DFT results

Calculations on ZrNb$_2$Ti$_3$Ge$_2$Si (Amm2) (-2.4% (010) biaxial strain) with PET-OMat-S (machine-learned potential) yield a ΔE vs. the undeformed cell of 17.02 meV atom⁻¹ and an average in-plane stress (tensile positive) of -7.022 GPa.
With PET-MAD-S 1.6 (machine-learned potential), we obtain for SrCa$_2$N$_2$ (P-3m1) a volume per atom of 18.5 Å³/atom.
Calculations on Hg$_4$LaZn (Pmma) with PET-OMAD-S (machine-learned potential) yield a formation energy from the elements of -0.31 eV per atom.
With r2SCAN meta-GGA, we obtain for antiperovskite Ca$_3$SnO (-0.75% [111] uniaxial strain) a volume per atom of 22.4 Å³/atom. In experiments on unstrained Ca3SnO (Pm-3m), the volume is 22.59 Å³/atom (diffraction).
Calculations on BaHfAs$_2$O$_8$ (C2/m) with HSE06 hybrid DFT (remark: doubtful) yield a hole eff. mass (directional harmonic avg.) of 3.669 m0.
Calculations on C7H5NO5 (P-1) (-0.8% biaxial strain in the (100) plane) with r2SCAN+D3(BJ) (remark: doubtful) yield a m$_e$* of 3.43 m0.
With GGA-PBEsol, we obtain for Sc$_3$Te$_4$ (I-43d) a formation energy from the elements of -1.09 eV per atom.
Calculations on FeCoPt$_5$ (R3m) with PBEsol+DMFT yield a calculated E$_{gap}$ of 0.00 eV.
With rev-vdW-DF2, we obtain for Bi$_3$SbSeTe$_5$ (Pm) (+0.5% (001) biaxial strain) (remark: doubtful: the gap is so narrow that the bands may be crossed or inverted) a calculated min. direct gap of 0.078 eV.
With SCAN+rVV10, we obtain for InGaAl4Se6 (Cm) (remark: doubtful) a m$_e$* of 0.34 m0.
Calculations on MnCo$_3$ (P6$_3$/mmc) with r2SCAN meta-GGA (remark: doubtful) yield a volume per atom of 11.6 Å³/atom.
Calculations on MgLi$_2$SiTe$_4$ (I-42m) with r2SCAN-L yield a m$_e$* of 0.41 m0.
Calculations on ScPt$_5$Sb (P4/mmm) with GGA-PBEsol yield a density of states within about 0.2 eV of the Fermi energy of 0.165 states/eV per atom, a Hill shear modulus of 77.18 GPa, a Young's modulus (Voigt–Reuss–Hill average) of 205.1 GPa, an elastic constant C$_{11}$ of 279.9 GPa, an elastic constant C$_{12}$ of 153.2 GPa and an elastic constant C$_{13}$ of 166.5 GPa.
With SCAN+rVV10, we obtain for HfTiC (P4/nmm) a volume per atom of 12.7 Å³/atom.
With r2SCAN meta-GGA, we obtain for Ba$_2$ZnSeO$_6$ (Fm-3m) (+2.4% [001] uniaxial strain) a theoretical density of 6.693 g/cc, an average distance from each atom to its closest neighbor of 2.059 Å, a maximum first-shell bond length around oxygen of 1.846 Å and a mean lateral strain ε$_{lat}$ of -0.873 %.
Calculations on copper(I) telluride (C2/m) with r2SCAN+D3(BJ) yield a density of states within about 0.2 eV of the Fermi energy of 0.225 states/eV per atom, a Hill shear modulus of 23.43 GPa, a Young's modulus (Voigt–Reuss–Hill average) of 59.68 GPa and a ν$_H$ of 0.274.